Calculated properties

| Formula | Space group | System | Functional | Remark | Calculated bandgap [eV] | experiment |
|---|---|---|---|---|---|---|
| hexagonal La₂Ni₂GeP | P6̄m2 | - | DFT (PBEsol) | - | 0.00 | - |
| cubic HfMnAuRh | F4̄3m | - | DFT (LDA) | - | 0.00 | - |
| CsCl-type CdO | - | - | DFT (LDA) | - | 0.00 | CdO (Fm-3m): optical gap 2.5 eV (direct) |
| Li3CuAg2At6 | P31m | - | hybrid DFT (HSE06) | - | 2.16 | - |
| trigonal TaWSi₂C₄ | P3m1 | - | DFT (PBEsol) | - | 0.00 | - |
| tetragonal HfTiSi₂S₈ | I4̄m2 | -2.25% uniaxial strain along [100] | hybrid DFT (HSE06) | - | 1.86 | - |
| tetragonal MnCo₂Ga₃ | P4/mmm | -2.4% biaxial strain in the (110) plane | hybrid DFT (HSE06) | - | 0.00 | - |
| KAg2PSe4 | I-42m | on the lattice of KAg2PS4 | mBJ | - | 1.24 | - |
| orthorhombic Pb₂MgSSe₂ | Imm2 | - | HSEsol+SOC | - | 0.42 | - |
| orthorhombic CdSnPAs | I2₁2₁2₁ | +1% biaxial strain in the (100) plane | N12 | doubtful: the gap is so narrow that the bands may be crossed or inverted | 0.07 | - |
| CaSnSe2 | R-3m | on the lattice of SrSnSe2 | DFT (LDA) | - | 0.88 | - |
| tetragonal GeO₂ | I4₁/amd | - | hybrid DFT (HSE06) | - | 4.44 | GeO2 (rutile, P42/mnm): band gap 4.68 eV (10 K, optical absorption) |
| rhombohedral LaAlO₃ | - | - | hybrid DFT (HSE06) | - | 5.31 | band gap 5.6 eV (single crystal, optical measurement) |
| monoclinic In₆P₄SbAs | Cm | -3% biaxial strain in the (010) plane | hybrid DFT (HSE06) | - | 0.75 | - |
| InGaB2N4 | I-42m | at 3 GPa | HLE17 | - | 2.35 | - |
| rhombohedral Ca₂PtBi₃ | R32 | - | hybrid DFT (HSE06) | - | 0.00 | - |
| monoclinic Pb₄AtI₇ | Cm | - | BEEF-vdW | - | 2.35 | - |
| trigonal GaAl₃N₂P₂ | P3m1 | +4.5% biaxial strain in the (0001) plane | vdW-DF2 | - | 0.00 | - |
| RbGeH3 | R3m | - | QSGW | - | 3.68 | - |
| monoclinic B₃AlN₂As₂ | Cm | - | hybrid DFT (HSE06) | - | 0.38 | - |
| InGa4P5 | I-4m2 | on the lattice of InGa4As5 | hybrid DFT (HSE06) | - | 1.47 | - |
| monoclinic Ga₂SSe₂ | Cc | - | PBE0 | - | 3.28 | - |
| tetragonal Ir₂PtNi | I4̄m2 | +1.5% biaxial strain in the (001) plane | rMS-RPBEl | - | 0.00 | - |
| monoclinic Sn₄SiGe₃ | Cm | - | TASK | - | 0.00 | - |
| tetragonal LiO | P4₂/mnm | - | WC | - | 3.34 | LiO (P63/mmc): optical gap 3.0 eV (powder, 295 K, UV/Vis diffuse reflectance) |
| rhombohedral Ga₃Al₂P₂Sb₃ | R3m | - | DD-RSH-CAM | - | 0.71 | - |
| rhombohedral GaAl₂BP₄ | R3m | on the lattice of GaAl2BAs4 | hybrid DFT (HSE06) | - | 1.39 | - |
| SiGe | Imm2 | - | DFT (r2SCAN) | - | 0.21 | Si0.5Ge0.5 (alloy, amorphous): optical gap 1.45 eV (film, hydrogenated a-Si,Ge:H, about 50 at.% Ge, glow discharge, Tauc plot) |
| trigonal CaCd₂Sb₂ | P3̄m1 | at 2 GPa | GLLB-SC | - | 0.46 | - |
| Ba2Lu2O5 | P4/mmm | +1.5% biaxial strain in the (001) plane | DFT (LDA) | - | 1.94 | - |
| tetragonal ZnAlBO₄ | I4̄ | - | hybrid DFT (HSE06) | - | 5.97 | - |
| rhombohedral ZnSiSe₃ | R3̄ | - | rVV10 | - | 0.33 | - |